Computed values

Mn2CsF6 [Fd-3m] by r2SCAN meta-GGA => largest site-resolved magnetic moment 3.81 Bohr magnetons, saturation magnetization 0.71 T, spin polarization ratio at the Fermi energy (absolute value) 100 %, magnetic energy difference ΔE = E_other − EFM (lowest-energy other order) 29 meV per magnetic atom
AgCrO2(SO4) [P21/m] by r²SCAN+U => largest site-resolved magnetic moment 0.74 Bohr magnetons, saturation magnetization 0.00 T, magnetic energy difference ΔE = E_other − EFM (lowest-energy other order) -94 meV per magnetic atom
sodium cobalt phosphate [Pc] by DFT (PBE) => largest site-resolved magnetic moment 2.38 Bohr magnetons, saturation magnetization 0.00 T, magnetic energy difference ΔE = E_other − EFM (lowest-energy other order) -2 meV per magnetic atom
barium nickel fluoride [Cmc2_1] by r2SCAN meta-GGA => largest site-resolved magnetic moment 1.68 Bohr magnetons, saturation magnetization 0.00 T, magnetic energy difference ΔE = E_other − EFM (lowest-energy other order) -49 meV per magnetic atom; vs experiment: ordered moment = 2 μB (for Ni, approximate, moments along b)
Cu3KO4 [Cmmm] by r2SCAN meta-GGA => largest site-resolved magnetic moment 0.33 Bohr magnetons, saturation magnetization 0.00 T
Tc2CrO8 [C2/m] by r²SCAN+rVV10 => largest site-resolved magnetic moment 2.22 Bohr magnetons, saturation magnetization 0.00 T, spin polarization ratio at the Fermi energy (absolute value) 0.0 %, magnetic energy difference ΔE = E_other − EFM (lowest-energy other order) -9.9 meV per magnetic atom
Co3U3Sb4 [I-43d] by DFT (PBE) => largest site-resolved magnetic moment 1.49 Bohr magnetons, saturation magnetization 0.17 T, spin polarization ratio at the Fermi energy (absolute value) 100 %
VAl3O6 [R-3] by r²SCAN+U (remark: the magnetic order is undecided) => largest site-resolved magnetic moment 1.47 Bohr magnetons, saturation magnetization 0.00 T
NiNa3O4 [Pmn2_1] by r2SCAN meta-GGA => largest site-resolved magnetic moment 2.15 Bohr magnetons, saturation magnetization 0.49 T
Mn2Cd3O5 [C2/m] by r²SCAN+U => largest site-resolved magnetic moment 4.25 Bohr magnetons, saturation magnetization 0.00 T, magnetic energy difference ΔE = E_other − EFM (lowest-energy other order) -19 meV per magnetic atom
NiAg4O2F [R-3m] by r2SCAN meta-GGA (remark: the magnetic order is undecided) => largest site-resolved magnetic moment 1.02 Bohr magnetons, saturation magnetization 0.00 T, spin polarization ratio at the Fermi energy (absolute value) 0.0 %, magnetic energy difference ΔE = E_other − EFM (lowest-energy other order) -2 meV per magnetic atom
Li2CoFe3O6 [P1] by r²SCAN+U => largest site-resolved magnetic moment 3.96 Bohr magnetons, saturation magnetization 0.10 T, magnetic energy difference ΔE = E_other − EFM (lowest-energy other order) -81 meV per magnetic atom
ZrEuSiO5 [C2/c] by r2SCAN meta-GGA (remark: the magnetic order is undecided) => largest site-resolved magnetic moment 6.64 Bohr magnetons, saturation magnetization 0.76 T, magnetic energy difference ΔE = E_other − EFM (lowest-energy other order) 0.0 meV per magnetic atom
Yb4BaO5 [C2/m] by r2SCAN meta-GGA => largest site-resolved magnetic moment 0.10 Bohr magnetons
Ba2OsO5 [P4/mmm] by r2SCAN meta-GGA => largest site-resolved magnetic moment 0.72 Bohr magnetons, saturation magnetization 0.00 T, magnetic energy difference ΔE = E_other − EFM (lowest-energy other order) -115.6 meV per magnetic atom
CoCuYSrO5 [P4mm] by r²SCAN+rVV10 => largest site-resolved magnetic moment 2.55 Bohr magnetons, saturation magnetization 0.00 T, magnetic energy difference ΔE = E_other − EFM (lowest-energy other order) -194 meV per magnetic atom
Cr2KF6 [I-4m2] by r²SCAN+U => largest site-resolved magnetic moment 3.10 Bohr magnetons, saturation magnetization 0.00 T, magnetic energy difference ΔE = E_other − EFM (lowest-energy other order) -12.8 meV per magnetic atom
Rh2CoSe4 [C2/m] by r²SCAN+rVV10 => largest site-resolved magnetic moment 2.16 Bohr magnetons, saturation magnetization 0.00 T, spin polarization ratio at the Fermi energy (absolute value) 0.0 %, magnetic energy difference ΔE = E_other − EFM (lowest-energy other order) -92 meV per magnetic atom
CrMnLiF6 [P4_2nm] by r²SCAN+U => largest site-resolved magnetic moment 4.24 Bohr magnetons, saturation magnetization 0.00 T, magnetic energy difference ΔE = E_other − EFM (lowest-energy other order) -1.2 meV per magnetic atom; vs experiment: CrMnLiF6 (phase not stated): saturation moment per atom = 0.456 μB (4.2 K)
SnNi2Gd6 [Immm] by r2SCAN meta-GGA => largest site-resolved magnetic moment 7.30 Bohr magnetons, saturation magnetization 2.30 T, spin polarization ratio at the Fermi energy (absolute value) 36 %, magnetic energy difference ΔE = E_other − EFM (lowest-energy other order) 16 meV per magnetic atom
InCa3 [P6_3/mmc] by r2SCAN meta-GGA => largest site-resolved magnetic moment 0.09 Bohr magnetons, saturation magnetization 0.07 T, spin polarization ratio at the Fermi energy (absolute value) 23 %, magnetic energy difference ΔE = E_other − EFM (lowest-energy other order) 15 meV per magnetic atom
GaMnLa3Se7 [P6_3] by r2SCAN meta-GGA => largest site-resolved magnetic moment 4.33 Bohr magnetons, saturation magnetization 0.00 T, magnetic energy difference ΔE = E_other − EFM (lowest-energy other order) -70 meV per magnetic atom
diiron boride [Pnnm] by DFT (PBE) => largest site-resolved magnetic moment 1.87 Bohr magnetons, saturation magnetization 1.45 T, spin polarization ratio at the Fermi energy (absolute value) 49 %, magnetic energy difference ΔE = E_other − EFM (lowest-energy other order) 108 meV per magnetic atom; vs experiment: Fe2B (I4/mcm): saturation magnetisation = 1.51 T (293 K); Fe2B (tetragonal CuAl2-type, I4/mcm): ordered moment = 1.9 μB (for Fe)
Mn4Li3O8 [P2] by r²SCAN+U => largest site-resolved magnetic moment 3.37 Bohr magnetons, saturation magnetization 1.24 T, spin polarization ratio at the Fermi energy (absolute value) 100 %, magnetic energy difference ΔE = E_other − EFM (lowest-energy other order) 5.9 meV per magnetic atom
CoKRb2F6 [P-1] by r²SCAN+U (remark: the magnetic order is undecided) => largest site-resolved magnetic moment 3.15 Bohr magnetons, saturation magnetization 0.00 T, magnetic energy difference ΔE = E_other − EFM (lowest-energy other order) 0.0 meV per magnetic atom
Cr3CsS3 [P6_3/m] by r2SCAN meta-GGA => largest site-resolved magnetic moment 3.07 Bohr magnetons, saturation magnetization 0.00 T
In2MnCl4 [I4/mmm] by r²SCAN+U+rVV10 => largest site-resolved magnetic moment 4.42 Bohr magnetons, saturation magnetization 0.00 T, magnetic energy difference ΔE = E_other − EFM (lowest-energy other order) -36.2 meV per magnetic atom
Mn3Rb2F12 [C2/m] by DFT (PBE) => largest site-resolved magnetic moment 3.03 Bohr magnetons, saturation magnetization 0.43 T, magnetic energy difference ΔE = E_other − EFM (lowest-energy other order) 5 meV per magnetic atom
potassium manganese chloride [Pnma] by r2SCAN meta-GGA => largest site-resolved magnetic moment 4.38 Bohr magnetons, saturation magnetization 0.00 T, magnetic energy difference ΔE = E_other − EFM (lowest-energy other order) -2 meV per magnetic atom; vs experiment: ordered moment = 4.6 μB (α, for Mn)
SnNi2U2 [P4/mbm] by r2SCAN meta-GGA => largest site-resolved magnetic moment 2.00 Bohr magnetons, saturation magnetization 0.00 T, spin polarization ratio at the Fermi energy (absolute value) 0.0 %, magnetic energy difference ΔE = E_other − EFM (lowest-energy other order) -35 meV per magnetic atom
iron telluride [Cmme] by r²SCAN+U+rVV10 => largest site-resolved magnetic moment 3.30 Bohr magnetons, saturation magnetization 0.00 T, magnetic energy difference ΔE = E_other − EFM (lowest-energy other order) -195.1 meV per magnetic atom; vs experiment: FeTe (P4/nmm): ordered moment = 2 μB (for Fe, approximate, slightly off-stoichiometric)
orthorhombic yttrium nickelate perovskite by r2SCAN meta-GGA => largest site-resolved magnetic moment 1.32 Bohr magnetons, saturation magnetization 0.22 T, magnetic energy difference ΔE = E_other − EFM (lowest-energy other order) 36 meV per magnetic atom; vs experiment: YNiO3 (phase not stated): ordered moment = 1.4 μB (for Ni, Ni2+ site, expanded octahedra, neutron diffraction)